DFT results

Compound & Space group & System & Method & Volume [Å³/atom] & experiment \\
\hline
RbHTe & P4/nmm, No. 129 & - & r2SCAN+rVV10 & 31.0 & - \\
MgAu$_2$P$_4$ & I4$_1$/a, No. 88 & - & r²SCAN & 22.2 & - \\
zirconium trichloride & P-1, No. 2 & - & r2SCAN+D4 & 25.4 & ZrCl3 (C2/m): volume = 40.84 Å³/atom (diffraction) \\
Li$_3$Pb$_2$ & I4/mmm, No. 139 & - & r²SCAN & 21.1 & - \\
TaNbO$_5$ & Cm, No. 8 & - & r2SCAN+D4 & 13.8 & - \\
Ba$_2$Si$_2$HF & R3m, No. 160 & - & r²SCAN & 22.9 & - \\
Ba3NbCuAs4 & P21/m & - & HSE06 & 30.8 & - \\
molybdenum triboride & R-3m, No. 166 & - & r²SCAN & 9.1 & - \\
PdGe$_2$Se$_4$ & P2/m, No. 10 & - & r2SCAN+rVV10 & 24.8 & - \\
CaPb$_3$Cl$_4$F$_4$ & P4mm, No. 99 & - & r²SCAN & 19.6 & - \\
CsGeH3 & Cm & - & r²SCAN & 23.7 & - \\
tetragonal NaYNi2O4 & P4/mmm & - & r²SCAN & 11.1 & - \\
Ca2NiB2N2 & P-4m2 & - & PBE & 13.2 & - \\
Sc3ZrN4 & Pm-3m & - & r²SCAN & 11.5 & - \\
Cs$_2$LaCuBr$_6$ & Fm-3m, No. 225 & - & r²SCAN & 35.2 & - \\
LaY$_2$Si & P-3m1, No. 164 & - & r²SCAN & 33.0 & - \\
La2InSiH3 & Amm2 & - & r²SCAN & 17.0 & - \\
SrICl & Pnma & - & r2SCAN+rVV10 & 30.6 & - \\
LaTc$_3$Si$_2$ & P6/mmm, No. 191 & - & r²SCAN & 17.3 & - \\
Zr$_3$Ir$_3$BeP$_2$ & P-62m, No. 189 & - & r²SCAN & 15.1 & - \\
CsNdHgSe$_3$ & Cmcm, No. 63 & - & r²SCAN & 33.3 & volume = 31.80 Å³/atom (153 K, diffraction) \\
Th2Pb & I4/mcm & - & r²SCAN & 32.2 & - \\
SrSbS2I & P212121 & - & r2SCAN+rVV10 & 32.5 & - \\
Lu$_2$B$_2$N & R-3m, No. 166 & ISPIN = 1 & r²SCAN & 12.0 & - \\